Calculated properties

With r2SCAN, we obtain for In4Co4BiSb3 [P-43m, cubic] (+2% uniaxial strain along [110]) a calculated band-gap energy of 0.0 eV. Calculations on Ca2LuS3 [P-3m1] with WC yield a calculated band-gap energy of 0.0 eV. Calculations on Li3SeH [Pm-3m, cubic] with r²SCANh yield a calculated band-gap energy of 4.9 eV. Calculations on Sc3Zn2Ga [P-3m1, trigonal] (+0.8% biaxial strain in the (0001) plane) with HSE06 yield a calculated band-gap energy of 0.0 eV. With AM05, we obtain for MnPd2Pb [Fm-3m] a calculated band-gap energy of 0.0 eV. With r2SCAN, we obtain for sodium thiophosphate [Pmn21, orthorhombic] (on the lattice of Ag3PS4) a calculated band-gap energy of 2.8 eV. Experiment gives unstrained Na3PS4 (P-421c) a band gap of 4.05 eV (powder, UV-vis diffuse reflectance). Calculations on La2RhZnC [P4/mmm, tetragonal] with r2SCAN yield a calculated band-gap energy of 0.0 eV. With B1WC, we obtain for ScAlPAs [R3m] (-1% biaxial strain in the (11-20) plane) a calculated band-gap energy of 1.7 eV. With HSE06, we obtain for K3ClBr2 [P-3m1, trigonal] (at 2 GPa) a calculated band-gap energy of 6.0 eV. Calculations on TiNbSi4C6 [Pmm2, orthorhombic] with TPSS yield a calculated band-gap energy of 0.0 eV. Calculations on InGeS3 [P-31m, trigonal] with DD-r²SCANH yield a calculated band-gap energy of 2.0 eV. With MS-PBEl, we obtain for ordered Hf0.75Zr0.25C [Pm-3m, cubic] a calculated band-gap energy of 0.0 eV. Calculations on rhombohedral ScCuO2 (+0.5% biaxial strain in the (11-20) plane) with HSE06 yield a calculated band-gap energy of 3.6 eV. When unstrained ScCuO2 (3-layer polytype, R-3m) is measured, the optical gap is 3.88 eV (powder, UV-vis absorption spectra). Calculations on ZnPtAl5 [P4/mmm] with HISS yield a calculated band-gap energy of 0.0 eV. With HSE06, we obtain for Cd2SbI [I-42d] a calculated band-gap energy of 1.4 eV. Calculations on CaLaPt [Cmcm, orthorhombic] with r2SCAN yield a calculated band-gap energy of 0.0 eV. Calculations on Sc2AuGa3 [P3m1, trigonal] with SOGGA yield a calculated band-gap energy of 0.0 eV. Calculations on Mg3Zn2S2SeTe2 [Cm, monoclinic] with r2SCAN yield a calculated band-gap energy of 1.9 eV. With rev-vdW-DF2, we obtain for Pb4Hg2Se2TeS3 [C2, monoclinic] a calculated band-gap energy of 0.3 eV. With HISS, we obtain for In3Ga2AsP4 [R3m] a calculated band-gap energy of 1.3 eV. Calculations on wurtzite CdSe [P63mc] (-0.5% biaxial strain in the (10-10) plane) with r²SCAN0 yield a calculated band-gap energy of 2.5 eV. In the lab, unstrained CdSe (hexagonal, P63mc) shows a band gap of 1.7 eV. With PBEsol, we obtain for HfIrCu [Cmcm] (-2.25% biaxial strain in the (010) plane) a calculated band-gap energy of 0.0 eV. Calculations on Cd2SiTe4 [I-42m] with HSE06 yield a calculated band-gap energy of 2.2 eV. With evGW0@PBEsol, we obtain for CaCu2Se2 [P-3m1] a calculated band-gap energy of 1.3 eV.